## 2H-WSe2 in P6_3/mmc, -1% strain applied along the [0001] axis
GFN1-xTB (tight binding) results
calculated direct band gap: 1.946 eV
measured: unstrained WSe2 (P63/mmc): smallest direct gap 1.62 eV (spectroscopic ellipsometry)

## WTlOI3Br in Cm
r²SCAN+rVV10 results
calculated E_gap: 0.00 eV

## MnAu5 in P-62m, +4.5% shear strain between [0001] and [1-100]
PBEsol+DMFT results
maximum PM-phase persistent d-shell moment: 3.945 μB
largest equal-time local magnetic moment of any d shell: 4.021 μB

## CsKBaMnBr6 in P3m1
r²SCAN results
highest Γ-point phonon frequency of the simulation cell: 182.7 cm⁻¹
largest on-site spin moment: 4.615 μB

## TaNi4Ga in F-43m
PBEsol+DMFT results
maximum PM-phase persistent d-shell moment: 0.093 μB
largest equal-time local magnetic moment of any d shell: 1.035 μB
quasiparticle mass enhancement: 1.320

## ZrTiSnS6 in P3m1
rVV10 results
calculated direct band gap: 0.471 eV

## Sr2LaSbO6 in C2/m
r²SCAN results
cell volume per atom: 15.2 Å3/atom

## CaMgS2 in P4/mmm
r²SCAN results
electron band mass: 0.35 m0

## AuC2N3 in Cmcm, +2.4% biaxial strain in the (001) plane, other dimensions held
evGW@r²SCAN results
calculated direct band gap: 5.128 eV

## BeHg3S4 in I-42m, +1% (001) biaxial strain
HSE06 results
a-axis length: 5.707 Å
length of lattice vector c: 11.04 Å
crystal density: 6.825 g/cm^3
avg. NN distance rNN: 2.295 Å
d_min(Hg–first shell): 2.554 Å
longest Hg bond length in the first coordination shell: 2.588 Å

## KNaRbIrH6 in F-43m
r²SCAN results
cell volume per atom: 14.5 Å3/atom

## KTlTe2 in I4/mcm
r²SCAN results
electron band mass: 0.20 m0